Computed values

Compound  Symmetry  System  observed  Theory  Remark  Result
Sb2Se2S  #12  -  Sb2Se2S (alloy, Pnma): band gap 1.25 eV (nanostructure, optical absorption)  evGW0@r²SCAN  doubtful: the gap is so narrow that the bands may be crossed or inverted  calculated Eg 0.1 eV
MnCaS2O8  #12  -  -  LDA+U  -  maximum atom-resolved spin moment 4.593 Bohr magnetons
SnCuTa6  #200  -  -  r²SCAN  -  crystal density 14.95 g/cm3; mean nearest-neighbour distance 2.651 angstrom; lattice parameter a 5.203 angstrom; mean bond length between the Cu site and its 12 nearest neighbours 2.900 angstrom
ordered ReS1.2Se0.8  #8  -  -  rev-vdW-DF2  -  electronic density of states near the Fermi level (within about 0.4 eV) 0.392 states/eV per atom
hexagonal GeSb4Te7  P-3m1  +2.4% uniaxial strain along [1-100]  -  LDA  -  cell volume per atom 30 Å3/atom
Pb6S3SeTe2  #12  +1.8% shear strain between [010] and [100]  -  WC  -  calculated Eg 0.4 eV
TiNi3Cu2  P4/mmm  -  -  PBEsol  -  minimum optical phonon frequency ω_min at the Γ point (imaginary modes negative) 134.2 cm^-1
Y2La2O4TeSe  #38  -  -  r²SCAN  -  minimum optical phonon frequency ω_min at the Γ point (imaginary modes negative) 58.82 cm^-1; relative permittivity εr (electronic contribution, averaged over directions) 5.912; orientationally averaged refractive index in the long-wavelength limit 2.431
ScTiP2  I41/amd  -  -  PET-OMAD-S (machine-learned potential)  -  formation energy -1.4 eV atom⁻¹
BiTl2YSe4  #10  -  -  HLE16  -  relative permittivity εr (electronic contribution, averaged over directions) 8.316; orientationally averaged refractive index in the long-wavelength limit 2.884
MoSi2C3  #156  -  -  PBEsol+DMFT  -  long-time d-shell moment in the paramagnet (maximum over sites) 0.163 Bohr magnetons; instantaneous d-shell moment (maximum over sites) 1.748 Bohr magnetons; quasiparticle mass enhancement 1/Z 1.132
Sb2AsSe  #12  -  -  PBEsol  doubtful: the cells may differ in a second way, such as a distortion that only some of them made, so their differences needn't come from the stated change  lattice parameter a 6.743 angstrom; b 4.191 angstrom; unit-cell edge length c 7.459 angstrom
WMnO4  Cmmm  -  WMnO4 (wolframite, monoclinic P2/c): ordered moment 4.5 μB (for Mn, 9 K, neutron diffraction)  PBEsol  -  electronic density of states near the Fermi level (within about 0.4 eV) 0.416 states/eV per atom; highest Gamma-point phonon wavenumber of the calculated cell 736.9 cm^-1; maximum atom-resolved spin moment 3.480 Bohr magnetons
FeSr2BaO5  #71  -  -  PBEsol  doubtful: the k-mesh, or the interpolation on it, may be too coarse  magnetization M 0.3 μB/atom
Hf2Zr2CN3  P-3m1  -  -  r²SCAN+rVV10  -  electronic density of states near the Fermi level (within about 0.2 eV) 0.249 states/eV per atom
hexagonal SnFe3  -  +1.8% shear strain between [11-20] and [0001]  -  PBEsol  -  minimum optical phonon frequency ω_min at the Γ point (imaginary modes negative) 108.3 cm^-1